Simulation summary

Within LDA, Ti₂W₃ (R3̄m) is found to have a wavenumber of the lowest-lying optical phonon at the Brillouin zone centre (negative if imaginary) of 151.7 cm^-1.
Within r²SCAN, Mg₂SiGeAs₄ (I4̄) is found to have an effective mass of electrons of 0.53 m_e.
LaCu (R3̄m) was studied in rev-vdW-DF2, where its mean density of states in a window of roughly ±0.2 eV centred on E_F equals 1.158 states/eV per atom.
LiSeS₇ (Cm) was studied in LDA, where its formation energy from the elements equals -0.40 eV/atom.
Li₅Ga₄ (P3̄m1) was studied in r²SCAN, where its phonon contribution to the basal-plane electrical resistivity at room temperature equals 12.55 micro-ohm cm, its 300 K lattice-scattering resistivity along c equals 12.01 micro-ohm cm, its e-ph coupling constant equals 0.268 and its electronic mean free path at room temperature equals 17.71 nm.
Within PBEsol, Pb₂AlNbO₆ (Fm3̄m) (+2.4% shear, axes [001] and [110]) is found to have a ΔE vs. the undeformed cell of 2.315 meV per atom and a shearing stress of 2.581 GPa.
Within PBEsol, YVO4 (I41/amd) (-4.5% biaxial strain in the (001) plane, other dimensions held) (remark: without LO-TO splitting) is found to have a highest optical phonon frequency at Γ of 988 cm^-1. In experiments on unstrained YVO4 (I41/amd), the highest zone-centre phonon is 891 cm⁻¹ (powder, FT-Raman).
Sc₃Co₂Ga (P4/mmm) was studied in r²SCAN, where its magnetic moment per atom equals 0.18 μ_B/atom.
SnSi4 (C2/m) was studied in r²SCAN, where its average volume per atom equals 22.6 A^3/atom.
InB₄NAs₄ (R3m) was studied in PBEsol (remark: without LO-TO splitting), where its highest optical phonon frequency at Γ equals 954 cm^-1.
Within OFR2, Ti2MoPd (Fm-3m) is found to have a mean density of states in a window of roughly ±0.2 eV centred on E_F of 0.426 states/eV per atom and a Fermi-surface average of v_F of 3.676 10⁵ m/s.
AgRbK₂OI₂ (I4mm) was studied in PET-MAD-S 1.6 (machine-learned potential), where its wavenumber of the lowest-lying optical phonon at the Brillouin zone centre (negative if imaginary) equals 14.72 cm^-1.